Calculated properties

## 4H-Ge, strained +1.8% in shear between [1-100] and [11-20]
GFN1-xTB (tight binding) results
lowest optical phonon at the zone centre (negative if imaginary): 41.13 cm⁻¹

## ordered Cd0.5Zn0.5 (P-6m2, #187)
PBEsol results
lowest optical phonon at the zone centre (negative if imaginary): 61.84 cm⁻¹

## YAP (YAlO3)
r2SCAN results
lowest optical phonon at the zone centre (negative if imaginary): 130.2 cm⁻¹
mean electronic relative permittivity: 3.845
long-wavelength refractive index (mean over directions): 1.961
lab value: electronic permittivity 3.7 (orthorhombic distorted perovskite (Pbnm), single crystal, along c, 300 K, spectroscopic ellipsometry), refractive index 1.938 (at 589 nm)

## LuYTa2O8 (C2)
PBE results
lowest optical phonon at the zone centre (negative if imaginary): 99.47 cm⁻¹